When C6H13FO5 (space group P21) is calculated with HSE06, the calculated least direct gap is 7.22 eV and the calculated band gap with spin-orbit coupling is 7.21 eV.
When Cu9O2(PO4)4(OH)2 (space group P-1) is calculated with HSE06, the calculated least direct gap is 3.68 eV.
We ran r2SCAN+U on BaGdCuFeO5 (space group #99) and found that its calculated least direct gap is 1.19 eV.
We ran GW (G0W0 from r2SCAN) on Sr2ZnGe2O7 (space group P-421m) and found that its calculated least direct gap is 6.07 eV, its quasiparticle weight at valence top is 0.79, its quasiparticle weight at conduction bottom is 0.85, its calculated band gap with spin-orbit coupling is 6.07 eV and its calculated least direct gap with spin-orbit coupling is 6.07 eV. Measurements on it find a band gap of 4.31 eV (powder, 295 K, diffuse reflectance).
When LiBiHgF6 (space group P-31c) is calculated with r²SCAN, the calculated least direct gap is 3.72 eV and the calculated band gap with spin-orbit coupling is 3.05 eV.
We ran HSE06 on Tl2SrUBr8 (space group P-1) and found that its calculated least direct gap is 2.75 eV.
We ran HSE06 on TlH3Cl6 (space group #160) and found that its calculated least direct gap is 3.15 eV, its calculated band gap with spin-orbit coupling is 3.01 eV and its calculated least direct gap with spin-orbit coupling is 3.17 eV.
When Rb2CdGeBr6 (space group #148) is calculated with HSE06, the calculated least direct gap is 2.96 eV and the calculated band gap with spin-orbit coupling is 2.17 eV.